Calculated properties

We ran LDA on Zn3S2Te [P63mc] (remark: doubtful: it includes the strain energy of another functional's geometry) and found that its formation energy is -0.63 eV/atom.

We ran PBEsol on Ti₂Cr₂C₃ [R3m] and found that its N(E) within ~0.2 eV of E_F is 0.690 states/eV per atom, its spin polarization near the Fermi level is 9.99 % and its largest local spin magnetic moment μ_spin is 0.231 μB.

When ZnSe [P42/mnm] (-1.5% biaxial strain in the (100) plane) is calculated with r2SCAN, the volume is 23.6 Å^3/atom. In experiments on unstrained ZnSe (F-43m), the volume is 22.76 Å³/atom (diffraction).

When NbOF₂ [P4/mmm] is calculated with r2SCAN, the cell parameter a is 4.081 Å, the c is 3.844 Å, the crystal density is 3.810 g/cm³ and the nearest-neighbor distance averaged over all atoms is 1.981 Å.

When Co2Ni2PtAl5 [P2/m] is calculated with PBEsol, the N(E) within ~0.2 eV of E_F is 0.557 states/eV per atom.

We ran LDA on Na₅CuN₂ [I4/mmm] and found that its N(E) within ~0.2 eV of E_F is 0.388 states/eV per atom.

When CdZn3O4 [P-4m2] (-2.25% biaxial strain in the (001) plane, other dimensions held) is calculated with PBE0, the computed E_g^dir is 2.530 eV and the median optical transition energy E_med is 9.926 eV. Experimentally, CdZn3O4 (alloy, P63mc) has a band gap of 2.46 eV (film, near-band-edge luminescence).

When HfZrSTeSe₂ [Pm] is calculated with r2SCAN+D3(BJ), the cell parameter a is 6.356 Å, the unit-cell parameter b is 3.786 Å, the c is 6.562 Å, the crystal density is 6.178 g/cm³, the nearest-neighbor distance averaged over all atoms is 2.636 Å and the β angle of the conventional unit cell is 91.05 °.